DFT results

When trigonal Cs2Ca2Br3Cl3 [No. 164] (2 + 2 superlattice) is calculated with DFT (PBE), the cell volume per atom is 37.7 Å^3/atom. We ran MACE-MPA-0 (machine-learned potential) on tetragonal Bi4O4TeS [No. 129] (2 + 2 superlattice) and found that its cell volume per atom is 19.3 Å^3/atom. When tetragonal CuPt [No. 123] (1 + 1 superlattice) is calculated with r2SCAN meta-GGA, the cell volume per atom is 13.6 Å^3/atom. We ran SevenNet-l3i5 (machine-learned potential) on trigonal PbHgSe2 [No. 156] and found that its cell volume per atom is 35.4 Å^3/atom. We ran DFT (PBEsol) on orthorhombic Fe4CoNiPt2 [No. 47] (2 + 2 superlattice) and found that its cell volume per atom is 12.2 Å^3/atom. When trigonal La2Br3Cl3 [No. 147] (2 + 2 superlattice) is calculated with MACE-MPA-0 (machine-learned potential), the cell volume per atom is 29.8 Å^3/atom. We ran DFT (PBEsol) on NiB [Cmcm] and found that its cell volume per atom is 7.8 Å^3/atom. Experimentally, it has a volume of 8.02 Å³/atom (diffraction). When monoclinic RuPtNi2Si4 [No. 6] is calculated with MACE-MPA-0 (machine-learned potential), the cell volume per atom is 13.5 Å^3/atom.